Simulation summary

Pb3ZnS4 (P-43m)
functional: PET-OMat-S (machine-learned potential)
ΔE_f: -0.43 eV atom⁻¹

LiCaLuF6 (P3, no. 143), +0.8% [1-100] uniaxial strain
functional: SG4
calculated E_g: 7.68 eV

rutile-type nickel difluoride
functional: DFT (r2SCAN)
largest local magnetic moment (spin contribution): 1.739 μB
expt.: ordered moment 2 μB (tetragonal, for Ni, 23 K)

Kr (R-3m)
functional: rev-vdW-DF2
median photon energy hν for optical transitions: 12.38 eV
energy relative to hcp: -0.01 meV per atom

O (P42/mnm), at 2 GPa
functional: sX-LDA
remark: doubtful: the result may have an error that comes from the set-up or the analysis
optical absorption threshold at 10 per micron: 9.781 eV
reflectance at 589 nm: 2.498 %
refractive index n (λ = 589 nm): 1.375
refractive index n (λ = 193 nm): 1.445
expt.: O2 (solid) at ambient pressure: refractive index 1.25 (4 K)

Ca2RuBiO6 (C2/m)
functional: DFT (r2SCAN)
magnetic moment: 0.30 μB/atom

AgTe2O5 (C2/c, no. 15), (001)-plane biaxial strain: +1.6%, cell clamped out of plane
functional: rev-vdW-DF2
mean density of states in a window of roughly ±0.4 eV centred on E_F: 0.255 states/eV per atom
E_strain: 2.519 meV per atom
mean in-plane stress σ_∥ (positive = tensile): 1.855 GPa

PICl6 (P-421m, no. 113), at 8 GPa
functional: TASK
optical absorption threshold at 10 per micron: 3.861 eV
reflectance at 589 nm: 12.61 %
refractive index n (λ = 589 nm): 2.101
imaginary part of the refractive index at 589 nm: 0.000
refractive index n (λ = 193 nm): 1.713
imaginary part of the refractive index at 193 nm: 0.836

discandium carbide (Sc2C) (P-3m1, no. 164), -1.5% (0001) biaxial strain
functional: HSEsol
atomic volume: 17.1 Å^3/atom

Co2Ga2Se5 (P-3m1, no. 164), at 3 GPa
functional: rVV10
lattice parameter a: 3.718 Å
cell parameter along the c axis: 15.27 Å
density ρ: 5.924 g cm⁻³
nearest-neighbor distance averaged over all atoms: 2.435 Å
d_min(Co–first shell): 2.383 Å
longest Co–neighbour distance in the first coordination sphere: 2.629 Å

NbNi2Si (Fm-3m, no. 225)
functional: rSCAN
atomic volume: 12.6 Å^3/atom

alpha-nickel(II) molybdate, +2.4% (001) biaxial strain
functional: DFT-PBEsol
atomic volume: 12.2 Å^3/atom

TaCoNi2Al4 (P4/mmm, no. 123)
functional: DFT (LDA)
atomic volume: 12.6 Å^3/atom

Sn5S6Te4 (P3m1)
functional: PET-OMat-S (machine-learned potential)
remark: doubtful: it includes the strain energy of another functional's geometry
ΔE_f: -0.18 eV atom⁻¹

iridium dinitride (IrN2) (P21/c, no. 14), -1.5% (100) biaxial strain
functional: hybrid DFT (HSE06)
remark: doubtful
harmonic mean of the directional hole effective masses: 0.400 m0

C28H18N2O2 (P21/c), at 1.5 GPa
functional: MN15
calculated E_g (direct): 2.409 eV
expt.: C28H18N2O2 (P21/c): optical gap 1.7 eV (film, UV-vis absorption edge)

gamma-elemental iron, -1.5% [110] uniaxial strain
functional: DFT-PBEsol
mean density of states in a window of roughly ±0.2 eV centred on E_F: 1.599 states/eV per atom
Fermi-surface average of v_F: 3.792 10⁵ m/s
degree of spin polarisation around E_F: -7.56 %
largest local magnetic moment (spin contribution): 0.361 μB
E_strain: 3.916 meV per atom
uniaxial stress σ (positive in tension): -8.080 GPa
expt.: unstrained Fe (γ, Fm-3m): ordered moment 0.7 μB (for Fe, neutron diffraction)

Sb4S3 (R-3m, no. 166), +2% (0001) biaxial strain
functional: r2SCAN+rVV10
lattice parameter a: 4.106 Å
cell parameter along the c axis: 38.24 Å
density ρ: 5.204 g cm⁻³
nearest-neighbor distance averaged over all atoms: 2.787 Å
d_min(S–first shell): 2.720 Å
longest S–neighbour distance in the first coordination sphere: 2.909 Å

FeCo5Li2 (I4/mmm, no. 139), -0.8% [100] uniaxial strain
functional: PBEsol+DMFT
largest persistent d-electron local moment in the paramagnet: 2.002 μB
maximum equal-time d-shell moment: 2.442 μB

Cd5MgTe5S (Cm, no. 8)
functional: hybrid DFT (HSE06)
calculated E_g (direct): 0.653 eV

cobalt monoboride (CoB) (I41/amd, no. 141), -1% (001) biaxial strain
functional: DFT-PBEsol
E_strain: 2.353 meV per atom
mean in-plane stress σ_∥ (positive = tensile): -5.217 GPa

BaTiSe3 (P4mm)
functional: DFT (r2SCAN)
atomic volume: 26.2 Å^3/atom

LiAgAl2Sn2Se8 (Imm2, no. 44), +1% [001] uniaxial strain
functional: hybrid DFT (HSE06)
optical absorption threshold at 10 per micron: 2.811 eV
reflectance at 589 nm: 24.18 %
refractive index n (λ = 589 nm): 2.877
imaginary part of the refractive index at 589 nm: 0.384
refractive index n (λ = 193 nm): 2.274
imaginary part of the refractive index at 193 nm: 2.390

Sb4TeSe3Cl4 (P3m1), -1.6% biaxial strain in the (0001) plane
functional: HSE06+D3
calculated E_g (direct): 1.698 eV
harmonic mean of the directional hole effective masses: 1.012 m0
E_strain: 2.452 meV per atom
mean in-plane stress σ_∥ (positive = tensile): -0.816 GPa